Calculations on NiAs-type vanadium monosulfide (space group P63/mmc, no. 194) with r2SCAN+rVV10 yield a V/N of 13.2 Å3/atom. In the lab, it shows a volume of 14.21 Å³/atom (diffraction).
With r2SCAN meta-GGA, we obtain for Ti5Co4Ag (space group P4/mmm) (+1.5% uniaxial strain along [110], other dimensions held) a calculated energy gap of 0.00 eV.
With DFT (PBEsol), we obtain for ordered NbW0.5Mo0.5 (space group P4/mmm, no. 123) a V/N of 16.4 Å3/atom.
With DSH, we obtain for ordered CdHf0.5Ti0.5O3 (space group R3, no. 146) (under uniaxial strain of +1.5% in the [0001] direction) a calculated energy gap of 5.32 eV.